Calculated properties

L10 MnPd [P4/mmm] was studied in r2SCAN, where its enthalpy of formation equals -0.54 eV per atom.
LiEuF3 [R-3c] was studied in r2SCAN, where its enthalpy of formation equals -3.69 eV per atom.
sodium hydroxide (NaOH) [P4mm] was studied in r²SCAN+D3, where its enthalpy of formation equals -1.40 eV per atom. As measured, NaOH (rhombic, Cmcm) has a formation enthalpy of -425 kJ/mol (298 K).
AgCs2F4 [Cmce] was studied in r2SCAN, where its enthalpy of formation equals -2.32 eV per atom.
Within r2SCAN, HgMoO5Pb [C2/c] is found to have an enthalpy of formation of -1.55 eV per atom.
B4V2W [Immm] was studied in PBE, where its enthalpy of formation equals -0.62 eV per atom.
Br6Cs2CuMn [Cmc21] was studied in r²SCAN+U+rVV10, where its enthalpy of formation equals -1.37 eV per atom.
Within r²SCAN+D4, Cl4OS [Cm] is found to have an enthalpy of formation of -0.48 eV per atom.
BaLaNiO4 [I4mm] was studied in r²SCAN+rVV10, where its enthalpy of formation equals -2.65 eV per atom.
P4S4Te [P-1] was studied in r²SCAN+D4, where its enthalpy of formation equals -0.09 eV per atom.
Within r2SCAN, FeLiNiO4 [Imma] is found to have an enthalpy of formation of -1.45 eV per atom.
AuMg2Rh [Fm-3m] was studied in r2SCAN, where its enthalpy of formation equals -0.56 eV per atom.
AuBiNa2 [Cmcm] was studied in r²SCAN+rVV10, where its enthalpy of formation equals -0.41 eV per atom.
Li3AgS2 [Ibam] was studied in PBE, where its enthalpy of formation equals -1.04 eV per atom.
MgZn2-type Re2Sc was studied in r2SCAN, where its enthalpy of formation equals -0.38 eV per atom.
As2Be2KRb [P-3m1] was studied in r²SCAN+rVV10, where its enthalpy of formation equals -0.52 eV per atom.
Ge3Ir2Lu3 [Cmcm] was studied in r2SCAN, where its enthalpy of formation equals -0.98 eV per atom.
F6PbPt [R-3] was studied in PBE, where its enthalpy of formation equals -1.77 eV per atom.
Within r²SCAN+D4, arsenic(III) oxide (As2O3) [C2] is found to have an enthalpy of formation of -1.28 eV per atom. In experiments on As2O3 (phase not stated), the formation enthalpy is -157 kcal/mol (298 K).
N2NbV [P-6m2] was studied in r2SCAN, where its enthalpy of formation equals -1.27 eV per atom.
Within r²SCAN+U, F6Rb3Ti [I4/mmm] is found to have an enthalpy of formation of -3.31 eV per atom.
Within r2SCAN, pyrite cobalt disulfide is found to have an enthalpy of formation of -0.46 eV per atom. Measurements on it find a formation enthalpy of -0.4844 eV/atom (cattierite, 298 K).
Within r2SCAN, Ti2ZnIn [Fm-3m] is found to have an enthalpy of formation of -0.15 eV per atom.
Within r²SCAN+U+rVV10, lithium nickelate (LiNiO2) [P21/c] is found to have an enthalpy of formation of -1.50 eV per atom. As measured, LiNiO2 (R-3m) has a formation enthalpy of -593.2 kJ/mol (powder, 298 K, high-temperature oxide melt drop solution calorimetry).
Within r2SCAN, B14Er3Pd2 [Cmmm] is found to have an enthalpy of formation of -0.51 eV per atom.
Within r2SCAN, Be3Ir2 [P-3m1] is found to have an enthalpy of formation of -0.15 eV per atom.
Within r²SCAN+rVV10, CoCs2I4 [Pnma] is found to have an enthalpy of formation of -1.18 eV per atom.
CsInBiSb [Pc] was studied in r²SCAN+rVV10, where its enthalpy of formation equals -0.40 eV per atom.
Within r2SCAN, AlMn3Mo2 [P63/mmc] is found to have an enthalpy of formation of -0.03 eV per atom.
CaHg2Al2 [I4/mmm] (no spin) was studied in r2SCAN, where its enthalpy of formation equals -0.32 eV per atom.
Within PBE, beta-tantalum oxynitride is found to have an enthalpy of formation of -1.91 eV per atom.
Within r²SCAN+U, Cl5Li3Mn [P2/m] is found to have an enthalpy of formation of -1.85 eV per atom.